Ca4V2O7 (Cmce) was studied in r2SCAN, where its largest spin moment on one atom equals 1.760 μB.

titanium orthosilicate (P-42₁m) was studied in r2SCAN, where its mean electron effective mass equals 2.25 electron masses.

InGaAsSb (Pmm2) was studied in SevenNet-0 (machine-learned potential), where its volume equals 29.8 Å³ per atom.

sodium telluride (Fm-3m) (+1.6% [111] uniaxial strain) was studied in PBE+D3(BJ), where its energy relative to the unstrained cell equals 0.958 meV/atom and its uniaxial stress, positive in tension equals 0.574 GPa.

Mn2PI (Cm) was studied in PBE (remark: doubtful), where its β of the conventional cell equals 93.02 °.

Within LDA, Pb₂FeNbO₆ (P4/mmm) is found to have a net magnetic moment of 0.32 μB per atom.

Mo2SSe3 (P3m1) was studied in rev-vdW-DF2, where its formation energy equals -0.75 eV per atom.

Within GFN1-xTB (tight binding), InGa₃As₄ (Amm2) (+1.5% equibiaxial strain in (001)) is found to have a lowest optical phonon at the zone centre (negative if imaginary) of 24.27 cm⁻¹.

Within LDA, an isolated sheet of WMoS₄ (-2% in-plane biaxial strain) is found to have a calculated band gap of 1.75 eV.

In2Ga2S2TeSe (P3) was studied in rev-vdW-DF2 (remark: doubtful: it includes the strain energy of another functional's geometry), where its energy relative to the P31m order equals -0.244 meV/atom.

NiPdSi2 (P21) was studied in r2SCAN, where its volume equals 12.7 Å³ per atom.

As measured, unstrained Fe (Im-3m) has a volume of 11.78 Å³/atom (diffraction). Within MEAM (force field), iron (I4/mmm) (-0.8% [100] uniaxial strain) is found to have a volume of 11.7 Å³ per atom.

Within PET-OMat-S (machine-learned potential), an isolated sheet of phosphorus is found to have a mean in-plane Young's modulus of the sheet of 73.68 N/m.

Within PBE, MoTaN₂ (P-6m2) is found to have a density of states within about 0.2 eV of the Fermi level of 0.568 states/eV per atom and a mean Fermi velocity of 3.322 10⁵ m/s.

Within PBEsol, HgBa₂CoO₄ (P4/mmm) (+0.75% [100] uniaxial strain) is found to have a volume of 17.5 Å³ per atom.

InAlSb₂ (P-4m2) was studied in HSE06@PBE, where its calculated smallest direct gap equals 0.866 eV.

LaVTaO6 (P312) was studied in PBEsol (remark: doubtful: it includes the strain energy of another functional's geometry), where its formation energy equals -2.96 eV per atom.

Within PBEsol, HfZrSi2O8 (Amm2) is found to have a hole mass (harmonic mean over directions) of 1.465 m_e.

In2GaPAs2 (Cm) (-0.5% uniaxial strain along [001]) was studied in PBEsol, where its lattice constant a equals 18.13 Å, its lattice constant b equals 4.155 Å, its lattice constant c equals 8.274 Å, its density equals 5.258 g/cm³, its mean distance to the nearest neighbour equals 2.475 Å and its shortest distance from As to its first shell of neighbours equals 2.459 Å.

ZrTi₃O₈ (P2) (+1.6% [001] uniaxial strain) was studied in HSE03, where its calculated band gap equals 4.02 eV.

B2 MgAg was studied in PBEsol (remark: without LO-TO splitting), where its highest zone-center phonon frequency equals 221 cm⁻¹.

Within revPBE, Be₃VO₄ (Pm-3m) is found to have a volume of 7.7 Å³ per atom.

CdZn₉ (Amm2) (-0.75% equibiaxial strain in (001)) was studied in r2SCAN, where its longest distance from Zn to its first shell of neighbours equals 3.215 Å and its strain normal to the (001) plane equals 1.241 %.

FePdNi₂ (P4/mmm) was studied in LDA (VWN), where its density of states within about 0.2 eV of the Fermi level equals 0.839 states/eV per atom, its spin polarisation near the Fermi level equals -63.33 % and its largest spin moment on one atom equals 2.964 μB.